First-principles data

formula  symmetry  case  method  remark  result  experiment
Pd2Cd  P63/mmc  -  PET-OMat-S (machine-learned potential)  -  elastic stiffness coefficient c44 15.76 GPa; ν (Hill average) 0.381; longitudinal wave speed cL in a polycrystal 3.966 km/s; aggregate shear-wave velocity VS 1.739 km/s; ΘD (elastic) 227.2 K  -
K2CdSi  Cmcm  -  r²SCAN  -  bulk elastic modulus 18 GPa  -
In9Al3O2  P-3m1  -  PET-OMat-S (machine-learned potential)  without LO-TO splitting  highest optical phonon frequency at Γ 281 1/cm  -
C34H20F4O2  P-1  at 6 GPa  rev-vdW-DF2  -  calculated Eg (direct) 0.914 eV  -
digallium pentatelluride  Cmc2_1, #36  +1.6% uniaxial strain along [100]  r²SCANh  -  calculated Eg (direct) 1.376 eV  Ga2Te5 (I4/m): smallest direct gap = 1.36 eV (film, optical absorption corrected for scattering)
PbSiO3  P2/c  -  r²SCAN  -  cell volume per atom 15.0 Å^3/atom  volume = 14.93 Å³/atom (diffraction)
In5GaSe6  Cm, #8  -  N12-SX  -  calculated Eg (direct) 1.315 eV  -
Y2Au2ZnHg2  P1  -  GGA-PBEsol  doubtful: a label or description may not fit the structure that was computed  density of states within about 0.4 eV of the Fermi energy 0.506 states/eV per atom  -
Pu2InGe  P4/mmm, #123  -  BEEF-vdW  not the ground state  magnetic moment 0.00 μB per atom  -
HfTiGe  P4/nmm, #129  -  LAK  -  density of states within about 0.2 eV of the Fermi energy 0.761 states/eV per atom  -
BaSrPBr  R3m, #160  -  PET-OMat-S (machine-learned potential)  without LO-TO splitting  highest optical phonon frequency at Γ 220 1/cm  -
Mg2La3Sn  Cmmm, #65  -  SCAN  doubtful: it includes the strain energy of another functional's geometry  enthalpy of formation -0.41 eV per atom  -
Si5Se5S  Cm, #8  -  PET-OMAD-S (machine-learned potential)  -  bulk elastic modulus 50 GPa  -
NbPdAg  I4mm  -  MACE-MPA-0 (machine-learned potential)  doubtful: the cell is unstable against strain in DFT  elastic stiffness coefficient c11 157.1 GPa; elastic stiffness coefficient c12 187.0 GPa; elastic stiffness coefficient c13 128.4 GPa; elastic stiffness coefficient c33 277.8 GPa; elastic stiffness coefficient c44 82.70 GPa  -
La4Co2ZnCd2  Pm  -1.5% biaxial strain in the (001) plane  r²SCAN  -  density of states within about 0.2 eV of the Fermi energy 0.771 states/eV per atom; energy relative to the unstrained structure 2.675 meV/atom; mean in-plane stress σ∥ (positive = tensile) -1.018 GPa  -
Hf2Fe2Zn  Immm, #71  -  r²SCAN  -  density ρ 11.55 g/cm^3; average nearest-neighbor distance ⟨dNN⟩ 2.386 Å; unit cell dimension a 4.050 Å; b 5.104 Å; unit-cell parameter c 7.426 Å; ⟨dNN⟩ (Fe site, 10-fold coordination) 2.647 Å  -
carbon diselenide  P4_2/mnm, #136  +0.75% shear strain between [110] and [001]  rVV10  doubtful  CBM effective mass 0.82 mₑ  -
hexagonal close-packed ruthenium  -  +1.5% uniaxial strain along [11-20]  DFT-LDA  -  density of states within about 0.2 eV of the Fermi energy 0.775 states/eV per atom; mean magnitude of the group velocity on the Fermi surface 6.700 10⁵ m/s; energy relative to the unstrained structure 4.475 meV/atom; stress along the uniaxial loading direction (positive for tension) 7.954 GPa  -
chalcopyrite zinc silicon arsenide  -  -1.2% biaxial strain in the (110) plane  GLLB-SC  -  calculated Eg (direct) 1.807 eV  unstrained ZnSiAs2 (I-42d): smallest direct gap = 2.12 eV (300 K, reflectance spectra)
La2GeBr2  R-3m, #166  on the lattice of La2SnBr2  rVV10  -  calculated energy gap 0.56 eV  -
CrPd3  I4/mmm, #139  -1.6% biaxial strain in the (001) plane  SevenNet-l3i5 (machine-learned potential)  -  energy relative to the unstrained structure 4.166 meV/atom; mean in-plane stress σ∥ (positive = tensile) -2.946 GPa  -
BaSrCaFeO6  P4_2/mmc, #131  -  HISS  -  highest spin moment of any atom 2.691 μ_B  -
calcium iridate  P6_322, #182  +0.5% biaxial strain in the (0001) plane  CHGNet 0.3.0 (machine-learned potential)  -  energy relative to the unstrained structure 0.217 meV/atom; mean in-plane stress σ∥ (positive = tensile) 0.390 GPa  -
SnHgSe2  P4/mmm  -  PET-OMAD-S (machine-learned potential)  -  elastic stiffness coefficient c44 13.53 GPa; ν (Hill average) 0.357; longitudinal wave speed cL in a polycrystal 3.317 km/s; aggregate shear-wave velocity VS 1.563 km/s; ΘD (elastic) 181.2 K  -
LaSeO  Cmce, #64  -  TASK  -  strong-absorption onset (α = 10 μm⁻¹) 2.980 eV; R at 589 nm 20.60 %; RI at 589 nm 2.662; k (589 nm) 0.024; RI at 193 nm 2.454; k (193 nm) 0.846  -
Hg3BeS2Se2  Cmm2, #35  -  r²SCAN  -  density ρ 7.128 g/cm^3; average nearest-neighbor distance ⟨dNN⟩ 2.335 Å; unit cell dimension a 8.127 Å; b 8.268 Å; unit-cell parameter c 5.775 Å; ⟨dNN⟩ (Be site, 4-fold coordination) 2.207 Å  -
YAlC  Cmcm  -  rMS-RPBEl  doubtful: it includes the strain energy of another functional's geometry  enthalpy of formation -0.48 eV per atom  -
Au3Ga  Immm, #71  -  r²SCAN  doubtful: it includes the strain energy of another functional's geometry  enthalpy of formation -0.07 eV per atom  -
YN2  Fm-3m, #225  -  PET-OMat-S (machine-learned potential)  -  cell volume per atom 14.0 Å^3/atom  -
Ir8Ni  I4/mmm  -  WC  -  density of states within about 0.2 eV of the Fermi energy 1.109 states/eV per atom  -
C8H7BrO2Ru  P-1  -  rVV10  -  enthalpy of formation -0.32 eV per atom  -
MgZn2SSe2  Cmc21  -  r²SCAN  doubtful: it includes the strain energy of another functional's geometry  enthalpy of formation -1.10 eV per atom  -